Computed values

When Mg substituting for Cu in Cu2MnZrS4 (space group Fmm2) (1 in 8) is calculated with DD-r2SCANH (remark: doubtful), the calculated widest gap near the Fermi level is 0.844 eV.
We ran DFT (PBEsol) on Pb_Si in NiScLiSi (space group F-43m, cubic) (substituted fraction x = 1/8) and found that its calculated widest gap near the Fermi level is 0.662 eV and its calculated gap between filled and empty levels is 0.662 eV.
We ran r2SCAN+rVV10 on Cl_S (next to 4 Cd) in ZnCdSSe (space group P3m1, trigonal) (with 6.25% chlorine) and found that its calculated widest gap near the Fermi level is 1.048 eV and its calculated gap between filled and empty levels is 0.000 eV. Experiment gives Cd0.5Zn0.5S0.5Se0.5 (wurtzite, P63mc) a band gap of 2.45 eV (film, 300 K, optical transmission).
When a neutral Ga vacancy (site 3 of 4) in Ga6P2As3Sb (space group Pmm2) (24-atom cell) is calculated with hybrid DFT (HSE06), the calculated widest gap near the Fermi level is 0.874 eV and the calculated gap between filled and empty levels is 0.000 eV.
When Mg_Zn^0 in Zn2CdMgO4 (space group Cmmm, orthorhombic) (simulation box of 32 atoms) is calculated with DFT (PBEsol), the calculated widest gap near the Fermi level is 1.156 eV and the calculated gap between filled and empty levels is 1.156 eV.
We ran hybrid DFT (HSE06) on V_K^0 (14-fold site) in Li2K2SSe (space group P4mm, tetragonal) (simulation box of 24 atoms) (remark: doubtful: a hybrid seldom loses a moment, so this one has probably kept a false state from its start) and found that its calculated widest gap near the Fermi level is 3.853 eV, its calculated gap between filled and empty levels is 0.000 eV, its net spin moment of the cell is 0.000 μB and its largest spin moment on one atom is 0.000 μB.
We ran hybrid DFT (HSE06) on P_O in GaSr2BaO4F (space group I4/mcm, tetragonal) (substituted fraction x = 1/16) and found that its calculated widest gap near the Fermi level is 2.169 eV, its calculated gap between filled and empty levels is 2.078 eV, its net spin moment of the cell is 1 μB and its largest spin moment on one atom is 0.372 μB.
We ran DD-RSH-CAM on Sc_Sr (8-fold site) in strontium hafnate (space group Cmcm, orthorhombic) (substituted fraction x = 1/8) and found that its calculated widest gap near the Fermi level is 4.690 eV, its calculated gap between filled and empty levels is 2.164 eV, its net spin moment of the cell is 1 μB and its largest spin moment on one atom is 0.788 μB. As measured, undoped SrHfO3 (cubic perovskite, Pm-3m) has a band gap of 6.1 eV.
We ran DFT (PBEsol) on Li_Cd^0 in hexagonal lithium cadmium borate (simulation box of 36 atoms) and found that its calculated widest gap near the Fermi level is 2.433 eV and its calculated gap between filled and empty levels is 0.000 eV.
We ran DD-RSH-CAM on Ru_Si in SiC2N4 (space group Pn-3m, cubic) (substituted fraction x = 1/8) (remark: doubtful) and found that its calculated widest gap near the Fermi level is 4.761 eV.
When 1T-platinum(IV) sulfide is calculated with GW (G₀W₀@r2SCAN), the calculated widest gap near the Fermi level is 1.337 eV and the calculated gap between filled and empty levels is 1.337 eV. Experiment gives it a band gap of 0.95 eV (layer-type structure).
We ran r2SCAN50 on YWN3 (space group R3c) and found that its calculated widest gap near the Fermi level is 5.175 eV and its calculated gap between filled and empty levels is 5.175 eV.
When V_At^0 in AlSeAt (space group C2/m, monoclinic) (simulation box of 36 atoms) is calculated with DD-PBE0, the calculated widest gap near the Fermi level is 2.070 eV, the calculated gap between filled and empty levels is 2.070 eV, the net spin moment of the cell is 1 μB and the largest spin moment on one atom is 0.235 μB.
We ran DFT (r2SCAN) on AlYCO (space group R-3m, rhombohedral) and found that its calculated widest gap near the Fermi level is 0.825 eV and its calculated gap between filled and empty levels is 0.825 eV.
When Zn5CdTe6 (space group P3m1, trigonal) is calculated with hybrid DFT (HSE06), the calculated widest gap near the Fermi level is 1.845 eV and the calculated gap between filled and empty levels is 1.845 eV.
We ran HISS on sillimanite (Al2SiO5) (space group Pnma, orthorhombic) and found that its calculated widest gap near the Fermi level is 8.252 eV and its calculated gap between filled and empty levels is 8.252 eV. When it is measured, the band gap is 9.1 eV (single crystal, XPS valence edge plus core-level electron energy loss onset).
We ran DFT (PBEsol) on Te substituting for Se in PbSe2 (space group Pa-3) (1 in 16) and found that its calculated widest gap near the Fermi level is 0.218 eV and its calculated gap between filled and empty levels is 0.218 eV.
We ran HSE12 on CoCaF5 (space group C2/c, monoclinic) (remark: not the ground state) and found that its calculated widest gap near the Fermi level is 4.949 eV, its calculated gap between filled and empty levels is 4.949 eV and its largest spin moment on one atom is 3.366 μB.
We ran r2SCAN+rVV10 on Nb_Mg in rock-salt magnesia (with 3.7% niobium) and found that its calculated widest gap near the Fermi level is 4.026 eV and its calculated gap between filled and empty levels is 1.300 eV. As measured, undoped MgO (rock-salt, Fm-3m) has a band gap of 7.8 eV (approximate).
We ran r2SCAN+rVV10 on SnCdGeO5 (space group C2/c, monoclinic) and found that its calculated widest gap near the Fermi level is 2.389 eV and its calculated gap between filled and empty levels is 2.389 eV.
When V_S^0 (5-fold site) in CdLiRbS2 (space group C2/m, monoclinic) (simulation box of 30 atoms) is calculated with vdW-DF-cx, the calculated widest gap near the Fermi level is 1.471 eV and the calculated gap between filled and empty levels is 1.471 eV.
When Pb_Sn in SnCaSr2Te4 (space group P2/m, monoclinic) (substituted fraction x = 1/4) is calculated with r2SCAN+rVV10, the calculated widest gap near the Fermi level is 1.975 eV and the calculated gap between filled and empty levels is 1.975 eV.
We ran hybrid DFT (HSE06) on Mg_In (next to 2 As and 2 P) in In5P2As2Sb (space group Cm, monoclinic) (substituted fraction x = 1/15) and found that its calculated widest gap near the Fermi level is 0.408 eV and its calculated gap between filled and empty levels is 0.000 eV.
We ran hybrid DFT (HSE06) on Ti2HfSiO8 (space group P2/m, monoclinic) and found that its calculated widest gap near the Fermi level is 3.326 eV and its calculated gap between filled and empty levels is 3.326 eV.
When Rh_Hf in hafnium orthosilicate (space group I41/amd, tetragonal) (substituted fraction x = 1/8) is calculated with hybrid DFT (HSE06), the calculated widest gap near the Fermi level is 2.482 eV, the calculated gap between filled and empty levels is 1.892 eV, the net spin moment of the cell is 1 μB and the largest spin moment on one atom is 0.616 μB. As measured, undoped HfSiO4 (amorphous) has a band gap of 6.0 eV.
We ran hybrid DFT (HSE06) on S_As in B2PAs (space group I-42d, tetragonal) (substituted fraction x = 1/10) and found that its calculated widest gap near the Fermi level is 1.790 eV and its calculated gap between filled and empty levels is 0.000 eV.
We ran DFT-LDA on Zn_Al in low-cristobalite aluminum orthophosphate (space group C2221, orthorhombic) (substituted fraction x = 1/4) and found that its calculated widest gap near the Fermi level is 5.289 eV and its calculated gap between filled and empty levels is 0.000 eV. In experiments on undoped AlPO4 (phase not stated), the optical gap is 8.1 eV.
We ran r2SCAN+D4 on Te_Cl in CdC4N2H4Cl2 (space group C2/m, monoclinic) (substituted fraction x = 1/4) and found that its calculated widest gap near the Fermi level is 0.774 eV and its calculated gap between filled and empty levels is 0.617 eV.
When Cd_Zn in Zn2RbBO3Cl2 (space group R32, rhombohedral) (with 25% cadmium) is calculated with r2SCANh, the calculated widest gap near the Fermi level is 4.452 eV and the calculated gap between filled and empty levels is 4.452 eV. In the lab, undoped Zn2RbBO3Cl2 (R32) shows an optical gap of 6.25 eV (UV absorption edge).
When Se_S^0 (site 2 of 2) in ZrHf3S2Se6 (space group P3m1, trigonal) (simulation box of 36 atoms) is calculated with vdW-DF3-opt2, the calculated widest gap near the Fermi level is 0.298 eV and the calculated gap between filled and empty levels is 0.298 eV.
We ran PBE0 on In substituting for Pb (site 1 of 2) in LiScPb2O6 (space group R3) (7.14% In) (remark: doubtful: the run may have ended in a false, metastable or unconverged electronic or spin state) and found that its calculated widest gap near the Fermi level is 1.959 eV and its calculated gap between filled and empty levels is 0.000 eV.
When V_Se^0 (site 2 of 5) in MoW3Se5Te3 (space group P1, triclinic) (simulation box of 24 atoms) is calculated with MS2, the calculated widest gap near the Fermi level is 0.482 eV and the calculated gap between filled and empty levels is 0.482 eV.